Calculated properties

Within HSE06, F6 Mg1 Zn2 (No. 162) (at 16 GPa) is found to have a theoretical lowest direct bandgap of 7.931 eV.
Within r2SCAN, Au1 Mg1 N1 Ni2 (No. 123) is found to have a density of states within about 0.4 eV of the Fermi energy of 0.606 states/eV per atom.
Mg1 O4 S1 (No. 82) (-0.5% uniaxial strain along [001]) was studied in HSE06, where its atomic volume equals 17.6 Å^3/atom. When unstrained Mg1 O4 S1 (Pnma) is measured, the volume is 11.35 Å³/atom (293 K, diffraction).
Within GFN1-xTB (tight binding), Cu7Si (Fm-3m) (-0.5% uniaxial strain along [110]) is found to have an atomic volume of 13.9 Å^3/atom.
In1 Ir3 (No. 221) was studied in LDA, where its atomic volume equals 15.1 Å^3/atom.
Within BEEF-vdW, Al4 Ru5 W1 (No. 123) is found to have an atomic volume of 13.9 Å^3/atom.
Within r2SCAN, C1 N1 Zr3 (No. 148) is found to have a phonon contribution to the basal-plane electrical resistivity at 300 K of 129.7 uOhm cm, a c-axis electron-phonon resistivity at 300 K of 114.6 uOhm cm, an electron-phonon coupling constant λ of 0.897 and an electron MFP at 300 K of 1.544 nm.
Within r2SCANh, LiNbO3-type MgSiO3 is found to have a theoretical E_g of 7.40 eV. In experiments on MgSiO3 (enstatite, Pbca), the band gap is 8.8 eV (300 K, normal-incidence specular reflectance).
Within PBE0, As1 B1 Si2 (No. 122) (+0.75% biaxial strain in the (001) plane) is found to have a theoretical E_g of 1.27 eV.
Within GW (G0W0@r2SCAN), Ga2S3 (Imm2) (-0.5% biaxial strain in the (001) plane) is found to have a theoretical lowest direct bandgap of 3.204 eV. When unstrained Ga2S3 (Cc) is measured, the band gap is 2.8 eV.
W5Mo4 (C2/m) was studied in r2SCAN+D3(BJ)-ATM, where its density of states within about 0.2 eV of the Fermi energy equals 0.456 states/eV per atom.
Within PET-MAD-S 1.6 (machine-learned potential), AgTlSe2O8 (C2/m) is found to have a G_VRH of 14.52 GPa, a modulus of elasticity (Hill average) of 37.87 GPa, an isotropic Poisson ratio (VRH) of 0.304, a longitudinal wave velocity of the polycrystalline aggregate of 3.072 km/s, a shear sound speed (polycrystalline) of 1.630 km/s and an elastic-constant Debye temperature T_D of 219.2 K.
Within PBEsol, Ir1 Pr1 Si1 (No. 129) is found to have a compression modulus of 98 GPa.
Within PBEsol, SnPbGe2Si8 (P1) (+2.4% biaxial strain in the (010) plane) (remark: without LO-TO splitting) is found to have a maximum zone-center phonon frequency (no LO-TO splitting) of 471 cm^-1.
Al2 As2 Ca1 (No. 166) was studied in N12-SX, where its m_e* equals 0.32 m₀.
InAl2BP4 (R3m) was studied in LDA, where its atomic volume equals 19.0 Å^3/atom.
Ag2 Ge1 Te4 Zn1 (No. 82) was studied in HISS+SOC, where its theoretical E_g equals 1.07 eV.
S3 Se2 Sn3 Te1 (No. 146) was studied in PET-OMAD-S+D3(BJ) (machine-learned potential) (remark: doubtful: it relaxed to a cell whose proportions differ from the given one's by over 8%), where its compression modulus equals 45 GPa.
Within HSE06, As3 Ga2 In2 N1 (No. 160) is found to have a theoretical E_g of 0.00 eV.
Mn3Pb (Fm-3m) (on the lattice of Mn3Ge) was studied in HSE06 (remark: doubtful), where its lowest zone-center optical phonon frequency (negative if imaginary) equals 145.5 cm^-1.
Zn2Cd3S3Se2 (R3m) was studied in r2SCAN+D4, where its hole conductivity effective mass (directional harmonic mean) equals 0.388 m₀.
HfPd4Au (F-43m) was studied in OFR2, where its atomic volume equals 16.1 Å^3/atom.
Within PET-OMat-S (machine-learned potential), KHBr2 (R-3m) (-2.4% uniaxial strain along [1-100]) (remark: without LO-TO splitting) is found to have a maximum zone-center phonon frequency (no LO-TO splitting) of 890 cm^-1.
Ti6IrBi (Pm-3) (+0.5% biaxial strain in the (001) plane) was studied in r2SCAN+SOC, where its density of states within about 0.2 eV of the Fermi energy equals 0.984 states/eV per atom.